compound; space group; system; functional; remark; highest phonon wavenumber at q = 0 (without LO–TO splitting) [cm-1]; measured
Pb2HgSTe2; Imm2; -; MACE-MPA-0 (machine-learned potential); without LO-TO splitting; 178; -
BeAg₂GeTe₃Se; P1; +3% biaxial strain in the (001) plane, other dimensions held; HSE06 hybrid DFT; without LO-TO splitting; 430; -
Mg3ZnSi2O8; R-3m; on the lattice of Mg3ZnGe2O8; DFT (PBEsol); without LO-TO splitting; 750; -
BaAgPO₄; I4̄; -; r2SCAN+D3(BJ); without LO-TO splitting; 1011; -
Zn7S2Se2Te3; R3m; -; r2SCAN meta-GGA; without LO-TO splitting; 323; -
PbSnSe₂; P4/mmm; -0.8% biaxial strain in the (001) plane; r2SCAN meta-GGA; without LO-TO splitting; 90; -
Cd₂SnS₂Te; P3m1; -; r2SCAN meta-GGA; without LO-TO splitting; 269; -
CdHg₂Zn₂S₅; I4̄m2; -; MACE-MPA-0 (machine-learned potential); without LO-TO splitting; 278; -
HfRhPdSn; F4̄3m; on the lattice of HfRhNiSn; HISS; without LO-TO splitting; 185; -
HfPtCu2; P4/mmm; -; DFT (PBEsol); without LO-TO splitting; 189; -
Rb₂NaInF₆; I4/m; -; PET-MAD-S 1.6 (machine-learned potential); "doubtful; without LO-TO splitting"; 511; -
In₂GaAl₂P₅; I4̄m2; +1.5% shear strain between [110] and [001]; DFT (PBEsol); without LO-TO splitting; 434; -
Ag₂O₃; Fdd2; -; PET-OMAD-S (machine-learned potential); without LO-TO splitting; 566; -
HfSiO4; P63mc; on the lattice of TiSiO4; GAM; without LO-TO splitting; 1286; unstrained HfSiO4 (I41/amd): highest zone-centre phonon = 1022 cm⁻¹ (powder, Raman spectroscopy)
Ba₃Sc₂ZrO₉; P3̄m1; +3% biaxial strain in the (11-20) plane; MACE-MPA-0 (machine-learned potential); without LO-TO splitting; 632; -
Ba₃SrSi₂S₈; C2; -; HSE06 hybrid DFT; without LO-TO splitting; 539; -
γ-CsPbI₃; Pnma; -1% biaxial strain in the (001) plane; r2SCAN meta-GGA; without LO-TO splitting; 116; -
CaTe; Pm-3m; -; PET-OMAD-S (machine-learned potential); without LO-TO splitting; 93; -
ZnSiN₂; I4̄2d; +1.2% biaxial strain in the (001) plane; DFT (PBEsol); without LO-TO splitting; 872; -
Mg₂ZrIn; P4/mmm; -; HSE06 hybrid DFT; without LO-TO splitting; 272; -
Hf4PtCo; P4/mmm; -; MACE-MPA-0 (machine-learned potential); without LO-TO splitting; 164; -
Al₄NAs₃; Amm2; -; GFN1-xTB (tight binding); "doubtful: it relaxed to a cell whose proportions differ from the given one's by over 8%; without LO-TO splitting"; 469; -
Ti₂InN; R3m; -; r2SCAN meta-GGA; without LO-TO splitting; 570; -
Ta2O5; C2/m; +2% biaxial strain in the (100) plane; DFT (PBEsol); without LO-TO splitting; 959; -